Simulation summary

r2SCAN gives Sr2MgRhO6 (R-3, #148) a unit-cell edge length a of 5.560 angstrom, a lattice parameter c of 13.54 angstrom, a density ρ of 5.474 g/cm^3 and an average nearest-neighbour interatomic distance of 2.072 angstrom.
r2SCAN+D3(BJ) predicts that AgF2 (Immm) (+4.5% biaxial strain in the (010) plane) has a unit-cell edge length a of 3.566 angstrom, a lattice parameter c of 5.683 angstrom, a density ρ of 5.771 g/cm^3, an average nearest-neighbour interatomic distance of 2.165 angstrom, a shortest Ag–neighbor distance in the first coordination shell of 2.165 angstrom and a maximum first-shell bond length around silver of 2.165 angstrom. As measured, unstrained AgF2 (orthorhombic, Pbca) has a density of 5.942 g/cm³.
r2SCAN gives Cu2CoI4 (Fmm2, #42) a unit-cell edge length a of 8.556 angstrom, a unit-cell edge length b of 8.560 angstrom, a lattice parameter c of 11.79 angstrom, a density ρ of 5.337 g/cm^3, an average nearest-neighbour interatomic distance of 2.594 angstrom and a shortest Cu–neighbor distance in the first coordination shell of 2.604 angstrom.
r2SCAN+rVV10 predicts that NbSTe (Cm, #8) (3 GPa) has a unit-cell edge length a of 26.07 angstrom, a unit-cell edge length b of 3.471 angstrom, a lattice parameter c of 6.003 angstrom, a density ρ of 6.281 g/cm^3, an average nearest-neighbour interatomic distance of 2.554 angstrom and a shortest S–neighbor distance in the first coordination shell of 2.408 angstrom.
r2SCAN predicts that SrCu6F8 (R-3) (+0.75% biaxial strain in the (0001) plane) has a unit-cell edge length a of 8.607 angstrom, a lattice parameter c of 8.754 angstrom, a density ρ of 5.507 g/cm^3, an average nearest-neighbour interatomic distance of 2.003 angstrom, a shortest Cu–neighbor distance in the first coordination shell of 1.958 angstrom and a maximum first-shell bond length around copper of 2.161 angstrom.
PBEsol predicts that PdAu3Sn6 (P3m1, #156) has a unit-cell edge length a of 4.520 angstrom, a lattice parameter c of 13.08 angstrom, a density ρ of 10.12 g/cm^3 and an average nearest-neighbour interatomic distance of 2.785 angstrom.
r2SCAN gives BaLa2MgS5 (I4/mcm) (+2% uniaxial strain along [110]) a unit-cell edge length a of 8.083 angstrom, a lattice parameter c of 13.89 angstrom, a density ρ of 4.389 g/cm^3, an average nearest-neighbour interatomic distance of 2.657 angstrom, a shortest Ba–neighbor distance in the first coordination shell of 3.445 angstrom and a maximum first-shell bond length around barium of 3.491 angstrom.
r2SCAN+D3(BJ) predicts that C3H3BrN2S3 (P21/m, #11) (biaxially strained by -1.5% in the (001) plane) has a unit-cell edge length a of 6.923 angstrom, a unit-cell edge length b of 6.701 angstrom, a lattice parameter c of 8.346 angstrom, a density ρ of 2.115 g/cm^3, an average nearest-neighbour interatomic distance of 1.379 angstrom and a shortest S–neighbor distance in the first coordination shell of 1.635 angstrom.
r2SCAN predicts that CsInZnSe2 (Cmme, #67) has a unit-cell edge length a of 5.876 angstrom, a unit-cell edge length b of 14.88 angstrom, a lattice parameter c of 7.775 angstrom, a density ρ of 4.600 g/cm^3 and an average nearest-neighbour interatomic distance of 2.814 angstrom.
r2SCAN predicts that AgSnSb (P3m1, #156) (biaxially strained by +0.5% in the (0001) plane) has a unit-cell edge length a of 4.209 angstrom, a lattice parameter c of 5.009 angstrom, a density ρ of 7.526 g/cm^3, an average nearest-neighbour interatomic distance of 2.928 angstrom, a shortest Sn–neighbor distance in the first coordination shell of 2.958 angstrom and a maximum first-shell bond length around tin of 2.975 angstrom.
PBEsol gives LaAlSi2 (P-3m1, #164) a unit-cell edge length a of 4.154 angstrom, a lattice parameter c of 11.29 angstrom, a density ρ of 4.372 g/cm^3 and an average nearest-neighbour interatomic distance of 2.620 angstrom. Experimentally, it has a = 4.196, c = 11.437 Å (diffraction).
r2SCAN predicts that WPd2Pt (I4/mmm, #139) (biaxially strained by +1.5% in the (001) plane) has a unit-cell edge length a of 3.896 angstrom, a lattice parameter c of 8.008 angstrom, a density ρ of 16.16 g/cm^3, an average nearest-neighbour interatomic distance of 2.755 angstrom, a shortest Pt–neighbor distance in the first coordination shell of 2.755 angstrom and a maximum first-shell bond length around platinum of 2.793 angstrom.
r2SCAN gives Pb5S3SeTe (R3m, #160) a unit-cell edge length a of 4.333 angstrom, a lattice parameter c of 53.01 angstrom, a density ρ of 7.738 g/cm^3 and an average nearest-neighbour interatomic distance of 3.040 angstrom.
HSE06+D3 gives carbon ditelluride (Pbcn, #60) (biaxially strained by +0.8% in the (001) plane) a unit-cell edge length a of 6.681 angstrom, a unit-cell edge length b of 8.639 angstrom, a lattice parameter c of 8.131 angstrom, a density ρ of 3.782 g/cm^3, an average nearest-neighbour interatomic distance of 1.895 angstrom and a shortest C–neighbor distance in the first coordination shell of 1.895 angstrom.
HSE06+D3 gives C7H7NO2S4 (P21/c) (at 1 GPa) a unit-cell edge length a of 6.116 angstrom, a unit-cell edge length b of 3.967 angstrom, a lattice parameter c of 39.79 angstrom, a density ρ of 1.826 g/cm^3, an average nearest-neighbour interatomic distance of 1.255 angstrom and a shortest S–neighbor distance in the first coordination shell of 1.708 angstrom. Experimentally, C7H7NO2S4 (P21/c) has a = 6.239, b = 3.993, c = 40.372 Å (100 K, synchrotron powder X-ray diffraction, on the paper's own axes).
r2SCAN+D3(BJ) gives C10H3Br2Cl2IN2 (P1, #1) (2 GPa) a unit-cell edge length a of 6.427 angstrom, a unit-cell edge length b of 8.840 angstrom, a lattice parameter c of 11.09 angstrom, a density ρ of 2.904 g/cm^3, an average nearest-neighbour interatomic distance of 1.400 angstrom and a shortest N–neighbor distance in the first coordination shell of 1.316 angstrom. Experimentally, C10H3Br2Cl2IN2 (P1) has a = 6.89, b = 9.064, c = 11.774 Å (single crystal, 110 K, single-crystal X-ray diffraction, on the paper's own axes).
r2SCAN gives Nb5Ni (Cmmm, #65) a unit-cell edge length a of 4.570 angstrom, a unit-cell edge length b of 13.31 angstrom, a lattice parameter c of 3.299 angstrom, a density ρ of 8.659 g/cm^3, an average nearest-neighbour interatomic distance of 2.721 angstrom and a shortest Nb–neighbor distance in the first coordination shell of 2.720 angstrom.
r2SCAN gives MnFeGe (Pmmn, #59) (2 GPa) a unit-cell edge length a of 3.103 angstrom, a unit-cell edge length b of 3.868 angstrom, a lattice parameter c of 6.568 angstrom, a density ρ of 7.725 g/cm^3, an average nearest-neighbour interatomic distance of 2.441 angstrom and a shortest Mn–neighbor distance in the first coordination shell of 2.464 angstrom.
r2SCAN predicts that HfTi7O16 (P1, #1) (uniaxial [001] strain of -2%) has a unit-cell edge length a of 5.234 angstrom, a unit-cell edge length b of 5.531 angstrom, a lattice parameter c of 9.095 angstrom, a density ρ of 4.853 g/cm^3, an average nearest-neighbour interatomic distance of 1.897 angstrom and a shortest Ti–neighbor distance in the first coordination shell of 1.852 angstrom.
r2SCAN+D3(BJ) predicts that C7H8N4O (P21, #4) (remark: doubtful: two programs disagree under rVV10) has a unit-cell edge length a of 4.253 angstrom and a ∠(a, c) of the conventional cell of 96.23 deg.
r2SCAN+D3(BJ) gives C2H2N4O12 (P21/c, #14) (biaxially strained by -1.2% in the (010) plane) a unit-cell edge length a of 7.516 angstrom, a unit-cell edge length b of 7.332 angstrom, a lattice parameter c of 8.089 angstrom, a density ρ of 2.061 g/cm^3, an average nearest-neighbour interatomic distance of 1.214 angstrom and a shortest O–neighbor distance in the first coordination shell of 1.189 angstrom. In experiments on C2H2N4O12 (P21/c), a = 7.549, b = 7.3, c = 8.376 Å (single crystal, 173 K, single-crystal X-ray diffraction, on the paper's own axes).
r2SCAN predicts that Cu3ZnAl2 (Imma, #74) (biaxially strained by -1.2% in the (001) plane) has a unit-cell edge length a of 4.083 angstrom, a unit-cell edge length b of 5.879 angstrom, a lattice parameter c of 12.49 angstrom, a density ρ of 6.867 g/cm^3, an average nearest-neighbour interatomic distance of 2.511 angstrom and a shortest Zn–neighbor distance in the first coordination shell of 2.528 angstrom.
r2SCAN gives CdHg3MgSe5 (Imm2, #44) (4.5 GPa) a unit-cell edge length a of 4.259 angstrom, a unit-cell edge length b of 4.259 angstrom, a lattice parameter c of 29.44 angstrom, a density ρ of 7.050 g/cm^3, an average nearest-neighbour interatomic distance of 2.575 angstrom and a shortest Cd–neighbor distance in the first coordination shell of 2.593 angstrom.
HSE06 predicts that Sr2OTe (P4/nmm) has a unit-cell edge length a of 4.784 angstrom, a lattice parameter c of 9.537 angstrom, a density ρ of 4.852 g/cm^3, an average nearest-neighbour interatomic distance of 2.657 angstrom, a shortest Sr–neighbor distance in the first coordination shell of 2.362 angstrom and a maximum first-shell bond length around strontium of 2.516 angstrom.